DFT results

We ran r²SCAN on ErGa4 (Imma) and found that its volume is 18.2 A^3/atom.

We ran PBE on TiTc3 (Fm-3m) and found that its volume is 14.7 A^3/atom.

Experimentally, TlFe2S3 (Cmcm) has a volume of 22.03 Å³/atom (diffraction). When TlFe2S3 (Cmcm) (no spin) is calculated with r2SCAN+rVV10, the volume is 19.4 A^3/atom.

We ran r²SCAN on Ca4Ga2As2S3 (P-6m2) and found that its volume is 23.2 A^3/atom.

In experiments on MnS (F-43m), the volume is 21.95 Å³/atom (diffraction). We ran r²SCAN on γ-manganous sulfide (P6_3mc) and found that its volume is 21.4 A^3/atom.

When Na4BaTe2 (R3m) is calculated with r2SCAN+rVV10, the volume is 36.9 A^3/atom.

When Mg2PtH2 (I4/mmm) is calculated with r²SCAN, the volume is 12.3 A^3/atom.

When LiPaN2 (R-3m) is calculated with rev-vdW-DF2, the volume is 12.5 A^3/atom.

As measured, MnPt3 (Pm-3m) has a volume of 14.83 Å³/atom (diffraction). We ran r²SCAN on Cu3Au-type MnPt3 and found that its volume is 14.9 A^3/atom.

Measurements on InBi (P4/nmm) find a volume of 29.88 Å³/atom (diffraction). We ran r2SCAN+rVV10 on InBi (P4/nmm) and found that its volume is 28.9 A^3/atom.

When LiBaInAs2 (Cmc21) is calculated with HSE06, the volume is 26.6 A^3/atom.

When ZrNiAl5 (P4/mmm) is calculated with r²SCAN, the volume is 16.1 A^3/atom.